intermetallic CaIrPb2 in Cmcm, (001) in-plane biaxial strain of +1%; HSEsol; calculated electronic band gap 0.00 eV
SrCuZnGe2 in I-4m2; r²SCAN+SOC; calculated electronic band gap 0.00 eV
Cs4Au2AsP in Amm2; DD-RSH-CAM; calculated electronic band gap 1.73 eV
mercury indium bromide HgInBr4 in P-1, lattice parameters set to HgGaBr4 values; HSE06+D3(BJ); calculated electronic band gap 3.20 eV
InGaWO6 in P-31c; r2SCAN meta-GGA; calculated electronic band gap 3.05 eV
hexagonal SrNiO3, uniaxial strain ∥ [1-100]: +3%, transverse dimensions constant; DFT-LDA; calculated electronic band gap 1.06 eV
molybdenum indium oxide MoInO2 in R-3m; rSCAN; calculated electronic band gap 0.00 eV
intermetallic Mo3Al2 in P4/mbm; DFT (PBEsol); calculated electronic band gap 0.00 eV
In2AlPAs2 in P3m1, at 3 gigapascals; HSE12s; calculated electronic band gap 1.48 eV
ordered PbS0.5Te0.5 in Cm; HSE06 hybrid DFT; calculated electronic band gap 1.15 eV
Ga2Al4N5As in P3m1; M06-SX; calculated electronic band gap 0.00 eV
cesium copper hydride Cs2CuH4 in I4/mmm; r2SCAN meta-GGA; calculated electronic band gap 0.00 eV
B2 CsBr, under biaxial strain of -2.4% in the (110) plane, other dimensions fixed; evGW0@r²SCAN; calculated electronic band gap 7.42 eV [measured: unstrained CsBr (Pm-3m): band gap = 7.3 eV]
C7H6FN3O4S2 in P1; HSE06+D3(BJ); calculated electronic band gap 4.58 eV
InSbSe2Te in P3m1; rev-vdW-DF2; calculated electronic band gap 0.00 eV
zinc nickel nitride ZnNiN in P4/mmm, lattice parameters set to MgNiN values; PBEsol+DMFT; calculated electronic band gap 0.00 eV